First-principles data

| Crystal | Space group | Case | Functional | Atomic volume [A^3/atom] | experiment |
|---|---|---|---|---|---|
| orthorhombic Nb<sub>6</sub>SiC<sub>2</sub>N<sub>3</sub> | Amm2 | under uniaxial strain of -0.8% in the [001] direction | r2SCAN meta-GGA | 12.1 | - |
| AlTaO4 | Cmc21 | at 10 GPa | MACE-MPA-0 (machine-learned potential) | 11.4 | AlTaO4 (C2/m) at ambient pressure: volume 11.73 Å³/atom (diffraction) |